First-principles data

tetragonal Hf2CN in P4/mmm, (110) slab, 9.1 Å film
functional: DFT-PBEsol
computed bandgap energy: 0.00 eV

monoclinic TiPt2S2Se4 in Cm, two-dimensional crystal, 2 layers
functional: r2SCAN+D3(BJ)
computed bandgap energy: 0.52 eV

r-BN, two-dimensional crystal, 1 layer
functional: rVV10
computed bandgap energy: 4.43 eV
observed: BN (R3m): optical gap = 6.15 eV (film, 1 layer, 4 K, deep-UV reflectance contrast)

orthorhombic PbO in Pmn21
functional: GLLB-SC
computed bandgap energy: 3.37 eV
observed: PbO (phase not stated): band gap = 2.8 eV

rhombohedral ordered Al1.5In0.5S3 in R3
functional: HSE06@PBE
computed bandgap energy: 3.13 eV

monoclinic Sn2AsPCl2 in Pm, two-dimensional crystal, 2 layers
functional: HSE06+D3(BJ)-ATM
computed bandgap energy: 1.03 eV

tetragonal Fe2B in I4/mcm, (101) slab, 4.8 Å film
functional: DFT-r2SCAN
computed bandgap energy: 0.00 eV
observed: bulk Fe2B (I4/mcm): band gap = 0 eV (a metal, no gap)

rock-salt PbSe in Fm-3m
functional: DFT-HSE06
computed bandgap energy: 0.71 eV
observed: band gap = 0.28 eV (cubic)

α-cristobalite-like CO2, (100) slab, 8.2 Å film
functional: HSE06@PBE
computed bandgap energy: 7.31 eV

half-Heusler ScAuSn in F-43m, (110) surface, 6.9 Å film
functional: DFT (LDA)
computed bandgap energy: 0.00 eV

monoclinic ordered Ge1.5Si1.5N4 in Pm
functional: DFT-PBEsol
computed bandgap energy: 3.27 eV

hexagonal LaTiAl4 in P6/mmm, (11-20) slab, 6.7 Å film
functional: DFT-PBEsol
computed bandgap energy: 0.00 eV

nickeline (NiAs) in P63/mmc, (10-10) slab, 12.7 Å film
functional: optB88-vdW
computed bandgap energy: 0.00 eV
observed: bulk NiAs (niccolite, P63/mmc): band gap = 0 eV (metallic, no gap)

rhombohedral ordered Sn0.25Si0.75 in R3m, (11-20) slab, 12.2 Å film, hydrogen-capped
functional: HSEsol
computed bandgap energy: 1.41 eV

orthorhombic TiWO5 in Pmn21, (100) slab, 5.7 Å film
functional: HSEsol
computed bandgap energy: 3.09 eV

cubic PdAu in Pm-3m, (110) slab, 9.1 Å film
functional: DFT (LDA)
computed bandgap energy: 0.00 eV